First-principles data

formula; symmetry; case; theory; result; lab value
AsCs4PZn; R3m; -; HSE06; volume per atom 45.2 Å^3/atom; -
ruthenium monoaluminide; P4mm; -; PET-OMat-S (machine-learned potential); volume per atom 13.8 Å^3/atom; RuAl (Pm-3m): volume = 13.39 Å³/atom (diffraction)
AlGa3InN5; R3m; +1.6% biaxial strain in (0001), no Poisson relaxation; r2SCAN; "E(ε) − E(0) 8.231 meV/atom; half-trace of the in-plane stress tensor (compression negative) 6.641 GPa"; -
BePb3S4; C2/m; -; GAM; E_form -0.37 eV atom⁻¹; -
CN2NbZr2; I4mm; -; PBEsol+DMFT; "largest long-lived d-shell local moment in the paramagnetic state 0.101 μ_B; largest instantaneous d-shell magnetic moment 1.621 μ_B; quasiparticle mass renormalisation 1.067"; -
YInGaAlAs4; Pm; -; PBEsol; harmonic mean of the directional hole effective masses 0.752 m0; -
Br2I4Na2Th; C2/m; -; HSE06; computed smallest valence-to-conduction band gap at the same k-point 4.194 eV; -
famatinite Cu3S4Sb; -; -; vdW-DF3-opt1; E_form -0.32 eV atom⁻¹; formation enthalpy = -248 kJ/mol (powder, 298 K, EMF)
GePbS2; Amm2; -; rev-vdW-DF2; E_form -0.51 eV atom⁻¹; -
niobium(II) sulfide; Cm; -; HSE06; volume per atom 16.3 Å^3/atom; NbS (P-6m2): volume = 15.55 Å³/atom (diffraction)
MgSe3Zn2; Cmc2_1; in the MgZn2S3 lattice; r2SCAN; "lowest zone-center optical phonon frequency (negative if imaginary) 32.33 cm⁻¹; relative permittivity εr (electronic contribution, averaged over directions) 5.532; direction-averaged n(0) 2.352"; -
ordered Hf0.5Zr0.5O2; Pmn2_1; -; PBEsol; low-frequency dielectric constant 26.5; Hf0.5Zr0.5O2 (alloy): static permittivity = 61 (10 nm film, 1 kHz, zero bias, oxygen-deficient (0.1 s ozone dose), mixed orthorhombic/tetragonal, small-signal capacitance)